Computed values

## LaCr(AsO$_{4}$)$_{2}$ (space group P-3m1, No. 164)
r²SCAN+U and HSE06 results
remark: has imaginary modes
electronic dielectric constant: 3.39
refractive index n: 1.84
refractive index anisotropy (Δn): 0.020
normal-incidence reflectance below the band gap: 0.088
electronic polarizability: 17.7 Å³ per formula unit
maximum polar LO phonon wavenumber: 973 1/cm

## Ba3Bi2O8 (space group R-3m)
HSE results
electronic dielectric constant: 3.78
refractive index n: 1.94
refractive index anisotropy (Δn): 0.060
normal-incidence reflectance below the band gap: 0.103
electronic polarizability: 27.7 Å³ per formula unit

## phenacite-type Li$_{2}$WO$_{4}$
HSE results
electronic dielectric constant: 2.64
refractive index n: 1.62
refractive index anisotropy (Δn): 0.002
normal-incidence reflectance below the band gap: 0.056
electronic polarizability: 7.96 Å³ per formula unit
experiment: refractive index 1.658 (powder, at 589 nm, in the basal plane, grain immersion)

## Ca2MgAsP (space group Cmc21)
r²SCAN results
electronic dielectric constant: 7.42
ionic dielectric constant: 7.09
refractive index n: 2.72
refractive index anisotropy (Δn): 0.015
normal-incidence reflectance below the band gap: 0.214
electronic polarizability: 19.9 Å³ per formula unit

## LaRhS$_{3}$ (space group Pnma, No. 62)
r²SCAN results
electronic dielectric constant: 12.6
ionic dielectric constant: 10.3
refractive index n: 3.55
refractive index anisotropy (Δn): 0.653
normal-incidence reflectance below the band gap: 0.314
electronic polarizability: 18.6 Å³ per formula unit

## VFe$_{4}$AlSi$_{2}$ (space group R-3m, No. 166)
r²SCAN results
electronic dielectric constant: 29.3
ionic dielectric constant: 25.8
refractive index n: 5.42
refractive index anisotropy (Δn): 0.066
normal-incidence reflectance below the band gap: 0.474
electronic polarizability: 18.4 Å³ per formula unit

## Rb3SmP2S8 (space group P2_1)
HSE results
electronic dielectric constant: 3.88
refractive index n: 1.97
refractive index anisotropy (Δn): 0.124
normal-incidence reflectance below the band gap: 0.106
electronic polarizability: 43.2 Å³ per formula unit

## BiWSbO$_{6}$ (space group C2, No. 5)
HSE results
electronic dielectric constant: 5.00
refractive index n: 2.24
refractive index anisotropy (Δn): 0.071
normal-incidence reflectance below the band gap: 0.146
electronic polarizability: 17.4 Å³ per formula unit